Computed values

PET-MAD-S 1.6+D3(BJ) (machine-learned potential) run on Rb₂HOBr in P2₁/m, +1% uniaxial strain along [001] finished: volume per atom = 26 Å^3/atom
r2SCAN meta-GGA run on CaLaPdZn₂ in Imm2 finished: longest La bond length in the first coordination shell = 3.835 Å
DFT (PBEsol) run on RbMgCuSe₂ in Cmme (remark: without LO-TO splitting) finished: highest-frequency Γ mode without LO–TO splitting = 337 1/cm
DFT (PBEsol) run on B₂Ga₂Al₃P₇ in R3m finished: enthalpy of formation = -0.3 eV atom⁻¹
DFT (PBEsol) run on YPtAg in Cmcm (remark: without LO-TO splitting) finished: highest-frequency Γ mode without LO–TO splitting = 183 1/cm
DFT (PBEsol) run on Ga3BN2P2 in P-4m2 finished: bulk modulus = 146 GPa
DFT-LDA run on Si in Ia-3, +1.2% uniaxial strain along [111] finished: volume per atom = 18 Å^3/atom [experimental value: unstrained Si (Ia-3): volume = 18.26 Å³/atom (diffraction)]
DFT (PBEsol) run on Sr₂PtSe in R-3m finished: minimum optical phonon frequency ω_min at the Γ point (imaginary modes negative) = 79.74 1/cm